{"compound": "CsCl-type KBr", "method": "r²SCAN", "average volume per atom [Å3/atom]": 31, "experiment": "KBr (Fm-3m): volume 35.94 Å³/atom (diffraction)"}
{"compound": "Sn6O", "space_group": "P-31m", "method": "LDA", "average volume per atom [Å3/atom]": 23}
{"compound": "YGaN2", "space_group": "#156", "method": "GGA-PBEsol", "average volume per atom [Å3/atom]": 12}
{"compound": "B2NP", "space_group": "R3m", "system": "-1% biaxial strain in the (0001) plane", "method": "GFN1-xTB (tight binding)", "average volume per atom [Å3/atom]": 9}
{"compound": "LiPd3", "space_group": "#221", "method": "GGA-PBEsol", "average volume per atom [Å3/atom]": 14}
{"compound": "CdIn2SnO6", "space_group": "#187", "method": "GGA-PBE", "average volume per atom [Å3/atom]": 14}
{"compound": "TaV4Si3", "space_group": "I4/mcm", "method": "rev-vdW-DF2", "average volume per atom [Å3/atom]": 14}
{"compound": "In4AsSb3", "space_group": "P3m1", "method": "PET-MAD-S 1.6 (machine-learned potential)", "average volume per atom [Å3/atom]": 33}
{"compound": "Fe4SnGe7", "space_group": "#38", "system": "+1% biaxial strain in the (100) plane", "method": "GGA-PBEsol", "average volume per atom [Å3/atom]": 15}
{"compound": "Rb2GeF6", "space_group": "#164", "method": "RPBE", "average volume per atom [Å3/atom]": 19, "experiment": "volume 15.61 Å³/atom (diffraction)"}
{"compound": "LiScF4", "space_group": "#65", "system": "at 1 GPa", "method": "PET-OMat-S (machine-learned potential)", "average volume per atom [Å3/atom]": 12}
{"compound": "cubic perovskite LaAlO3", "system": "-1.6% uniaxial strain along [111]", "method": "GGA-PBE", "average volume per atom [Å3/atom]": 11, "experiment": "unstrained LaAlO3 (Pm-3m): volume 11.08 Å³/atom (diffraction)"}
{"compound": "TaW3", "space_group": "#223", "method": "PET-OMAD-S (machine-learned potential)", "average volume per atom [Å3/atom]": 16}
{"compound": "HfZrSi2O8", "space_group": "#21", "method": "GGA-PBEsol", "average volume per atom [Å3/atom]": 11}
{"compound": "hexagonal Na3Sb", "space_group": "#194", "system": "at 1.5 GPa", "method": "PBE+D2", "average volume per atom [Å3/atom]": 26, "experiment": "Na3Sb (P63/mmc) at ambient pressure: volume 29.48 Å³/atom (diffraction)"}
{"compound": "CdSe", "space_group": "P3221", "method": "PBE+D3(BJ)", "average volume per atom [Å3/atom]": 24, "experiment": "CdSe (P63mc): volume 28.05 Å³/atom (diffraction)"}
{"compound": "NaBiHf2O6", "space_group": "#121", "method": "MACE-MPA-0 (machine-learned potential)", "average volume per atom [Å3/atom]": 13}
{"compound": "Ni3Al", "space_group": "#225", "system": "at 6 GPa", "method": "LDA", "average volume per atom [Å3/atom]": 10}
{"compound": "Au6SnGe", "space_group": "#25", "system": "-2.4% biaxial strain in the (001) plane", "method": "GGA-PBE", "average volume per atom [Å3/atom]": 19}
{"compound": "Ce", "space_group": "Im-3m", "method": "PET-OMat-S (machine-learned potential)", "average volume per atom [Å3/atom]": 30, "experiment": "Ce (Fm-3m): volume 34.37 Å³/atom (diffraction)"}
{"compound": "GeSnSTe", "space_group": "#123", "system": "at 3 GPa", "method": "rev-vdW-DF2", "average volume per atom [Å3/atom]": 25}
{"compound": "beta-Cu2Se", "method": "PBE+D4", "average volume per atom [Å3/atom]": 16, "experiment": "Cu2Se (F-43m): volume 16.60 Å³/atom (diffraction)"}
{"compound": "MgZnTe2", "space_group": "P3m1", "method": "RPBE", "average volume per atom [Å3/atom]": 33}
{"compound": "ZrGe2SiO8", "space_group": "#5", "system": "+1.5% biaxial strain in the (001) plane", "method": "rigid-ion Morse (force field)", "average volume per atom [Å3/atom]": 20}